According to CHGNet 0.3.0 (machine-learned potential), NiPdGe2 (P21/m, no. 11) has a volume per atom of 15.3 Å³/atom. According to DFT-PBEsol, BiAl2LaO6 (R32, no. 155) has a volume per atom of 10.8 Å³/atom. According to DFT-PBE, Co3PdTe4 (P2/m) (remark: doubtful) has a volume per atom of 18.8 Å³/atom. Experimentally, VSr2O4 (I4/mmm) has a volume of 13.22 Å³/atom (diffraction). At the DFT-r2SCAN level, alpha-VSr2O4 (I4/mmm, no. 139) shows a volume per atom of 13.1 Å³/atom. At the SCAN level, NbMoN2 (P-3m1) (at 15 GPa) shows a volume per atom of 9.9 Å³/atom. At the DFT-PBEsol level, ScInN2 (P4/mmm) (-1% uniaxial strain along [110]) shows a volume per atom of 11.9 Å³/atom. According to GFN1-xTB (tight binding), In3PAs2 (Imm2, no. 44) has a volume per atom of 27.5 Å³/atom. At the PET-OMat-S+D3(BJ) (machine-learned potential) level, Ga3AlO6 (Cm) shows a volume per atom of 10.4 Å³/atom. At the DFT-r2SCAN level, AlInZnO4 (R3m, no. 160) shows a volume per atom of 11.2 Å³/atom. According to rev-vdW-DF2, RuO4 (P-43n) (+2.4% biaxial strain in the (111) plane) has a volume per atom of 15.8 Å³/atom. When unstrained Bi2Mg2Ca (P-3m1) is measured, the volume is 29.76 Å³/atom (diffraction). At the DFT (LDA) level, Bi2Mg2Ca (P-3m1, no. 164) (+1.5% uniaxial strain along [0001]) shows a volume per atom of 28.7 Å³/atom. According to MACE-MPA-0 (machine-learned potential), Pb2ZrRuO6 (P4/mmm) has a volume per atom of 14.0 Å³/atom. Measurements on Mo (Im-3m) find a volume of 15.59 Å³/atom (diffraction). According to EAM (force field), fcc molybdenum has a volume per atom of 17.5 Å³/atom. At the DFT-PBE level, Y2ScAlO6 (Fm-3m) (at 20 GPa) shows a volume per atom of 10.5 Å³/atom. According to DFT-PBEsol, AlGaN2 (Pm, no. 6) has a volume per atom of 8.9 Å³/atom. At the DFT-PBEsol level, Al2Cu2S3Se (C2, no. 5) (remark: doubtful) shows a volume per atom of 18.9 Å³/atom.